DFT results

Within r²SCAN, Ga2HfSe4 in P3m1, No. 156 is found to have a formation enthalpy of -1.06 eV/atom.
Within GGA-PBE, MnPdAs in P4/nmm, No. 129 is found to have a formation enthalpy of -0.20 eV/atom.
Within r²SCAN+rVV10, AgAu2I3 in Cmc21 is found to have a net spin moment of 0.00 μB/atom.
Within r²SCAN+rVV10, RbLiLa2S4 in R-3m, No. 166 is found to have an average volume per atom of 26.5 A^3/atom.
Within GGA-PBE, LiBa4Sb3O12 in Im-3m, No. 229 is found to have a net spin moment of 0.00 μB/atom.
B2 TiCo in Pm-3m, No. 221 (double counting: fixed, kelvin: 600) was studied in PBEsol+DMFT at 600 K with a fixed double counting, where its minimum of the magnetic-ion character at the VBM and at the CBM (DMFT, 0 if gapless or if the gap is set by a wide band) equals 0.0 %.
Within r²SCAN, Ra3Dy4O9 in P-62c (no spin) is found to have an average volume per atom of 18.0 A^3/atom.
γ-Cu3Sn in Fm-3m, No. 225 was studied in r²SCAN, where its formation enthalpy equals 0.09 eV/atom. Experiment gives Cu3Sn (ε) a formation enthalpy of -31 kJ/mol (298 K).
Within r²SCAN, Li3Fe3GeAs2 in P-62m, No. 189 is found to have a maximum local magnetic moment of 2.72 μ_B, a saturation magnetic polarisation J_s of 0.00 T, a magnitude of the spin polarization at the Fermi level of 0.0 % and an energy change from FM to the most stable non-FM ordering of -156.8 meV per magnetic atom.
YAuGe in P6_3mc, No. 186 was studied in GGA-PBE, where its average volume per atom equals 21.2 A^3/atom. In experiments on it, the volume is 20.52 Å³/atom (diffraction).
Within r²SCAN, TaCo in Pm-3m is found to have a maximum local magnetic moment of 1.69 μ_B, a saturation magnetic polarisation J_s of 0.74 T, a magnitude of the spin polarization at the Fermi level of 32 % and an energy change from FM to the most stable non-FM ordering of 48 meV per magnetic atom.
Within r²SCAN, ScP2 in Pnma, No. 62 is found to have a theoretical density of 3.61 g/cm^3, an energy relative to the most stable decomposition products of 159 meV per atom, a cohesive energy per atom of 4.57 eV/atom and a N(E_F) of 0.45 per eV per atom.
Within r²SCAN, CeIr5 in F-43m, No. 216 is found to have a net spin moment of 0.00 μB/atom.
Within r²SCAN, half-Heusler NbRuSb is found to have an average volume per atom of 19.5 A^3/atom.
Within r²SCAN, TaFeB in P-62m, No. 189 (remark: the magnetic order is undecided) is found to have a net spin moment of 0.00 μB/atom.
Hg4TeI2 in Fmm2, No. 42 was studied in rev-vdW-DF2, where its theoretical density equals 8.13 g/cm^3.